Calculations on the palladium gold tin arsenide Pd4AuSnAs2 (Immm) with hybrid DFT (HSE06) yield a formation enthalpy of -0.4 eV per atom. Calculations on W substituting for Ti (next to 4 Co, 4 Ru and 6 Ti) in Ti3RuCoCu (P4mm) (1 in 12) with DFT (LDA) (remark: doubtful: it includes the strain energy of another functional's geometry) yield a ΔE_sub of 1.6 eV. With DFT (r2SCAN), we obtain for Ti6Bi2P (P-62m) a volume of 18 Å³ per atom. Calculations on V2MnPd6 intermetallic (C2/m) with DFT-PBEsol (remark: doubtful) yield a density of states within about 0.2 eV of the Fermi energy of 0.843 states/eV per atom, a spin polarization near the Fermi level of -12.19 % and a highest spin magnetic moment among all atomic sites of 3.237 μ_B. With MGGAC, we obtain for P substituting for C (site 2 of 6) in HfNb7C6Si2 (P3m1) (4.17% P) a density of states within about 0.4 eV of the Fermi energy of 0.385 states/eV per atom. Calculations on In_Sn (site 2 of 4) in Au5GaSn4 intermetallic (P1) (site fraction 1/12) with DFT (r2SCAN) yield a lattice parameter a of 5.561 Å, a b lattice parameter of 6.336 Å, a cell length c of 6.938 Å, a mean dopant–neighbour distance over the 7 closest atoms of 3.000 Å and a volumetric strain based on volume per atom of -0.313 %. With hybrid DFT (HSE06), we obtain for N2 O1 Ti2 (010) (Cmc21) (thickness t = 9.0 Å) a theoretical band gap of 3.2 eV. With vdW-DF3-opt2, we obtain for C1 S1 Sc6 Zn2 (C2/m) a density of states within about 0.4 eV of the Fermi energy of 0.886 states/eV per atom. With PET-OMat-S (machine-learned potential), we obtain for V_Al (q = 0) (site 5 of 5) in Al5 As1 Ga3 N7 (Cm) (relative to the pure elements, supercell of 32 atoms) a ΔE_f of 6.6 eV. With SG4, we obtain for Li_Ag in ScPt2Ag intermetallic (I4/mmm) (site fraction 1/8) a density of states within about 0.4 eV of the Fermi energy of 0.366 states/eV per atom. Measurements on CoGeO3 (C2/c) find an ordered moment of 2.86 μB (single crystal, for Co, 3 K, single-crystal neutron diffraction). Calculations on monoclinic cobalt metagermanate with r²SCAN+rVV10 yield a highest spin magnetic moment among all atomic sites of 2.644 μ_B. With DFT-PBEsol, we obtain for the (110) facet of AuAgIn intermetallic (I4mm) (thickness t = 7.6 Å) an E_vac − E_F of 4.6 eV. With DFT-PBEsol, we obtain for Fe_Co (site 1 of 2) in NbWCo6 intermetallic (P-6m2) (site fraction 1/18) a density of states within about 0.4 eV of the Fermi energy of 0.954 states/eV per atom. With hybrid DFT (HSE06), we obtain for M-type GdTaO4 (C2/c) a theoretical largest energy gap near the Fermi level of 5.623 eV, a theoretical occupied-unoccupied gap of 5.623 eV and a highest spin magnetic moment among all atomic sites of 6.843 μ_B. Calculations on vacancy-ordered double perovskite cesium hexabromostannate (111) (thickness t = 6.2 Å) with DFT (r2SCAN) yield a theoretical band gap of 2.3 eV. Calculations on Cl1 H1 K2 O1 (100) (P21/m) (thickness t = 12.1 Å) with hybrid DFT (HSE06) yield a theoretical E_g^dir of 4.877 eV.